Compound	Symmetry	System	Functional	Remark	Result	expt.
In3AsSb2	P3m1	neutral In vacancy (next to 1 As and 3 Sb), 24-atom cell	PBEsol	doubtful	density of states within about 0.4 eV of the Fermi level 0.342 states/eV per atom	-
WMoTe4	Cm	sheet, 1 layer	rVV10	-	theoretical smallest direct gap 1.022 eV	-
orthorhombic silver sulphide (Ag₂S)	Cmcm, orthorhombic	(100)-oriented surface, 4.7 Å film	PBEsol	-	electron affinity 3.55 eV	Ag2S (P21/c): electron affinity = 3.66 eV
trigonal CdZn₃O₄	P3m1, trigonal	neutral oxygen monovacancy (site 4 of 4), 32-atom cell, from the pure elements	MACE-MPA-0+D3(BJ) (machine-learned potential)	-	formation energy 4.47 eV	-
orthorhombic TiNiGe	Pnma, orthorhombic	(010)-oriented surface, 3.7 Å film	PBEsol	-	work function 4.50 eV	-
monoclinic Hg₃Zn₂SeTe₄	Cm, monoclinic	neutral copper in an interstitial position, 30-atom cell	PBEsol	-	largest shift of a host atom 2.062 Å	-
TiTaSi4	F222	Zr substituting for Ta, 25% Zr	PBE	-	density of states within about 0.4 eV of the Fermi level 0.262 states/eV per atom	-
orthorhombic InGaP₂	Pmc2₁, orthorhombic	-	PBE+D3	-	volume 23.2 Å³ per atom	-
gamma-CuBr	F-43m	-	AM05	-	bulk modulus 49 GPa	bulk modulus = 36.6 GPa (powder, high-pressure neutron diffraction)
titanium(III) chloride (TiCl₃)	-	tin dopant on a titanium site in a sheet, 1 in 8	PBE	-	net spin moment of the cell 6 μB; largest spin moment on one atom 0.763 μB	-
monoclinic BaPbSn₂F₈	C2/m, monoclinic	-	LDA	doubtful	mean electron effective mass 0.98 electron masses	-
orthorhombic iron diantimonide (FeSb₂)	Pnnm, orthorhombic	(110)-oriented surface, 8.6 Å film	PBEsol	doubtful	density of states within about 0.2 eV of the Fermi level 1.037 states/eV per atom	-
cubic diiridium phosphide (Ir₂P)	Fm3̄m, cubic	(111)-oriented surface, 19.4 Å film	PBE	-	work function 5.00 eV	-
trigonal In₂NP	P3m1, trigonal	(112̄0)-oriented surface, 5.8 Å film	HSE03	-	ionization potential 5.58 eV	-
monoclinic magnesium metagermanate (MgGeO₃)	C2/m, monoclinic	-	MACE-MPA-0 (machine-learned potential)	-	volume 10.5 Å³ per atom	MgGeO3 (C2/c): volume = 10.88 Å³/atom (293 K, diffraction)
VNbCN	P3m1	(11-20) surface, 5.8 Å film	PBE	-	work function 3.95 eV	-
BaSrSi4	P2/m	Ge substituting for Si (site 1 of 2), 1 in 16	PBEsol	-	lattice constant a 5.156 Å; lattice constant b 4.028 Å; lattice constant c 6.924 Å; mean distance from the doped site to its 3 nearest neighbours 2.475 Å; change in volume per atom 0.620 %	-
cubic magnesium chromite (MgCr₂O₄)	Fd3̄m, cubic	manganese dopant on a chromium site, 25% Mn	mBJ	not the ground state	net spin moment of the cell 13 μB; largest spin moment on one atom 3.589 μB	-
triclinic CdZnAl₃GaO₈	P1̄, triclinic	-	MACE-MPA-0 (machine-learned potential)	-	shear modulus (Hill average) 80.20 GPa; Young's modulus (Hill average) 209.9 GPa; highest zone-centre vibration of the computed cell 696.8 cm⁻¹; energy of mixing from CdZnGa4O8 and CdZnAl4O8 in the C2/m structure 6.479 meV/atom	-
zinc blende boron phosphide	F4̄3m, cubic	-	PBE0	-	theoretical band gap 2.88 eV	band gap = 2.0 eV (zinc blende)
beta-potassium bismuth sulfide	-	neutral copper in an interstitial position, 28-atom cell, from the pure elements	r²SCAN+D4	-	formation energy 2.03 eV	-
B1 cadmium sulphide	-	-	PBEsol	-	longitudinal speed of sound in a polycrystal 4.746 km/s; transverse speed of sound in a polycrystal 2.533 km/s; elastic Debye temperature 311.6 K	CdS (P63mc): longitudinal speed of sound = 4.47 km/s; CdS (hexagonal, class 6mm, P63mc): transverse speed of sound = 1800 m/s, or 1.8 km/s (piezoelectrically stiffened shear mode v4D); CdS (wurtzite, P63mc): Debye temperature = 215 K (calorimetric, low-temperature limit)
cubic Ca₃Pb	Pm3̄m, cubic	-	PBEsol	-	density 4.364 g/cm³; mean distance to the nearest neighbour 3.532 Å; lattice constant a 4.995 Å; mean distance from Ca to its 12 nearest neighbours 3.532 Å; mean distance from Pb to its 12 nearest neighbours 3.532 Å	-
monoclinic Ag₉In₂Sn	P2/m, monoclinic	neutral tin self-interstitial, 24-atom cell	PBEsol	-	density of states within about 0.4 eV of the Fermi level 0.278 states/eV per atom	-